Q: What does PET-OMat-S (machine-learned potential) give for CoNi3Ge4 (space group Pm, #6) (-3.6% biaxial strain in the (001) plane)?
A: The strain energy is 23.38 meV atom⁻¹ and the half-trace of the in-plane stress tensor (compression negative) is -7.720 GPa.

Task: estimate the PET-OMAD-S (machine-learned potential) result for antifluorite Mg2Sn (space group Fm-3m).
Answer: Hill shear modulus 21.65 GPa, Young's modulus E in the Hill approximation 55.63 GPa, elastic stiffness c11 66.40 GPa, elastic stiffness c12 31.42 GPa, elastic stiffness c44 24.96 GPa and Poisson's ratio (Voigt–Reuss–Hill average) 0.285
Experiment gives it a shear modulus of 34.2 GPa (Voigt average from measured stiffnesses), a C11 of 82 GPa, a C12 of 20.8 GPa (sound velocities) and a C44 of 36.6 GPa (sound velocities).